{"compound": "BaMg(CO3)2", "space_group": "R-3m", "method": "PBE", "volume [Å³/atom]": 12.6, "measured": "volume 12.21 Å³/atom (diffraction)"}
{"compound": "KTiS₂", "space_group": "R3̄m", "method": "r2SCAN+rVV10", "density [g/cm³]": 3.04, "energy above competing phases [meV/atom]": 20, "cohesive energy [eV/atom]": 4.61, "states at Fermi level [per eV per atom]": 0.28}
{"compound": "Mn₂CoNi₂", "space_group": "I4/mmm", "method": "r2SCAN", "theoretical band gap [eV]": 0.00}
{"compound": "Lu₂Te₄O₁₁", "space_group": "C2/c", "method": "r2SCAN", "density [g/cm³]": 7.16, "energy above competing phases [meV/atom]": -6, "cohesive energy [eV/atom]": 4.85}
{"compound": "teepleite (Na₂[B(OH)₄]Cl)", "method": "evGW0 from r2SCAN", "least direct gap by evGW0 [eV]": 9.26}
{"compound": "FeSbO4", "space_group": "Cm", "method": "r2SCAN", "formation energy [eV/atom]": -1.60}
{"compound": "Gd2LuH3S3", "space_group": "P-6m2", "method": "r2SCAN", "volume [Å³/atom]": 15.2}
{"compound": "VAs₂", "space_group": "Immm", "method": "r2SCAN+rVV10", "shear modulus [GPa]": 89, "Young's modulus [GPa]": 217}
{"compound": "Li₂MgF₄", "space_group": "P4₁22", "method": "r2SCAN", "density [g/cm³]": 2.71, "energy above competing phases [meV/atom]": 17, "cohesive energy [eV/atom]": 4.64}
{"compound": "Ta₃Fe₂SiC₃", "space_group": "P4/mmm", "method": "r2SCAN", "formation energy [eV/atom]": -0.48}
{"compound": "Ti4VN5", "space_group": "I4/mmm", "method": "r2SCAN", "largest atomic moment [μB]": 1.44, "magnetisation [T]": 0.00, "size of the spin polarisation at Fermi level [%]": 0.0, "lead of parallel spins over the best other order [meV per magnetic atom]": -117}
{"compound": "Mn2FeCl7", "space_group": "P-1", "method": "r2SCAN+rVV10", "remark": "the magnetic order is undecided", "magnetic moment [μB/atom]": 0.00}
{"compound": "NiHf₂N₂", "space_group": "I4/mmm", "method": "r2SCAN", "bulk modulus [GPa]": 258}
{"compound": "CsIO₃", "space_group": "R3m", "method": "r2SCAN0", "theoretical band gap [eV]": 5.45, "measured": "band gap 4.2 eV (powder)"}
{"compound": "Sr₄NiCoFe₂O₁₂", "space_group": "R3m", "method": "r2SCAN", "largest atomic moment [μB]": 2.79, "magnetisation [T]": 0.00, "size of the spin polarisation at Fermi level [%]": 0.0, "lead of parallel spins over the best other order [meV per magnetic atom]": -24}
{"compound": "Na₁₃Ca₂U₂P₃", "space_group": "R3̄m", "method": "PET-OMat, Reuss's bound at 300 K, on a structure that the potential relaxed and DFT didn't", "Reuss bulk modulus at 300 K by a learned potential [GPa]": 9.6}
{"compound": "Na6Si2O6(O2)", "space_group": "P1", "method": "HSE06", "theoretical least direct gap [eV]": 4.48}
{"compound": "Hf₂TaVO₆", "space_group": "P1̄", "method": "PBE", "magnetic moment [μB/atom]": 0.00}
{"compound": "Be₃P₂", "space_group": "P4̄m2", "method": "r2SCAN", "bulk modulus [GPa]": 97}
{"compound": "FeCrF6", "space_group": "Fm-3m", "method": "r2SCAN+U", "magnetic moment [μB/atom]": 0.25}
{"compound": "Ba3Si2O7", "space_group": "C2/m", "method": "HSE06", "volume [Å³/atom]": 15.9}
{"compound": "CdNi₃O₄", "space_group": "Pm3̄n", "method": "r2SCAN", "largest atomic moment [μB]": 0.57, "magnetisation [T]": 0.23, "lead of parallel spins over the best other order [meV per magnetic atom]": 4}
{"compound": "KNO₃", "space_group": "Pmmn", "method": "PBE", "density [g/cm³]": 2.20, "energy above competing phases [meV/atom]": 27, "cohesive energy [eV/atom]": 4.09, "measured": "KNO3 (Pnma): cohesive energy 1804.1 kJ/mol (enthalpy of atomisation at 298.15 K); KNO3 (saltpeter, Pnma): density 2.11 g/cm³ (283.8 K)"}
{"compound": "AlHSe", "space_group": "P-1", "method": "r2SCAN+rVV10", "theoretical least direct gap [eV]": 3.13}